Calculated properties

## NbScLi2Na2N4 in Pm
PET-OMat-S (machine-learned potential) results
highest zone-center phonon frequency of the computed cell: 671.8 cm-1

## Pb2STe in R-3m, (11-20) face, film 8.9 angstroms in thickness
HSEsol results
calculated E_g (direct): 1.794 eV

## NbScSi2 in Pmc21, (010) face, film 15.6 angstroms in thickness
DFT-r2SCAN results
average DOS within approximately ±0.2 eV of the Fermi level: 0.515 states/eV per atom

## 2H-WTe2 in P63/mmc, sheet, 3 layers
rev-vdW-DF2 results
effective mass of electrons: 0.45 m_e

## C11b Zr2Cu, (001) face, film 22.1 angstroms in thickness
DFT-r2SCAN results
average nearest-neighbour interatomic distance: 2.837 Å
z_max − z_min of the slab's atomic positions: 20.05 Å
min. internuclear distance: 2.806 Å

## ZrHfCN in P4/mmm, Bi_Hf, 1 out of 8
DFT-PBE results
ΔE_sub: 6.9 eV

## PtTe in R-3m, P_Te, 7.14% P-doped, under +1% (0001) epitaxial strain
rev-vdW-DF2 results
average DOS within approximately ±0.4 eV of the Fermi level: 0.478 states/eV per atom

## 2H-SiGe, Ge_Si^{0}, 36-atom supercell, Ge-rich conditions
DFT (LDA) results
remark: doubtful: it includes the strain energy of another functional's geometry
E_f: 0.0 eV

## molybdenum monophosphide in P3m1, C_P, 1 out of 18
DFT-r2SCAN results
average DOS within approximately ±0.4 eV of the Fermi level: 0.400 states/eV per atom

## gamma-indium(II) selenide in R3m, 2D form, layer number N = 1
HSE06@PBE results
calculated band-gap energy: 2.3 eV
experiment: InSe (R3m): optical gap = 2.84 eV (nanostructure, 1 layer, 300 K, Photoluminescence)

## Ta3Ge4Si2 in C2, (001) face, film 20.0 angstroms in thickness
optB86b-vdW results
average DOS within approximately ±0.2 eV of the Fermi level: 0.547 states/eV per atom

## V3Al3N8 in R3
DFT (LDA) results
remark: doubtful: it includes the strain energy of another functional's geometry
enthalpy of formation: -1.2 eV/atom

## Sn2Pb3Se2Te3 in Imm2, (010) face, film 12.5 angstroms in thickness
DFT-HSE06 results
calculated E_g (direct): 0.883 eV

## InAl3 in I4/mmm, V_In^{0}, 36-atom supercell, In-rich conditions
SevenNet-0 (machine-learned potential) results
E_f: -0.2 eV

## SnPbSSe in R3m
r2SCAN+rVV10 results
atomic volume: 27 Å^3/atom

## Ca2PbF6 in P-3m1, (10-10) surface, 10.4 Å film
RPBE results
remark: doubtful: it includes the strain energy of another functional's geometry
surface formation energy: 0.6 J m⁻²

## GaInSb2 in P3m1, (11-20) face, film 8.9 angstroms in thickness
HSE03 results
EA: 3.7 eV

## MoTiC in P3m1, (11-20) face, film 6.0 angstroms in thickness
PET-OMAD-S (machine-learned potential) results
surface formation energy: 3.3 J m⁻²

## molybdenum sulfoselenide in Pm
LDA+SOC results
calculated E_g (direct): 1.207 eV

## In4SbAsP2 in P-42m
DFT (LDA) results
atomic volume: 28 Å^3/atom

## HfSn2S5Se in Cm, sheet, 1 layer
rev-vdW-DF2 results
EA: 5.9 eV

## 3C-carborundum, (110) face, 13.9 Å slab, dangling bonds saturated with H
PET-OMAD-S+D3(BJ) (machine-learned potential) results
surface formation energy with respect to the bulk and H2 molecules: 0.302 J m⁻²

## InScCdO4 in R3m, (11-20) face, film 8.7 angstroms in thickness
HSE06+D3(BJ) results
calculated band-gap energy: 2.8 eV

## Zr2CSe in R-3m, (11-20) face, film 6.9 angstroms in thickness
DFT-PBE results
average DOS within approximately ±0.2 eV of the Fermi level: 0.527 states/eV per atom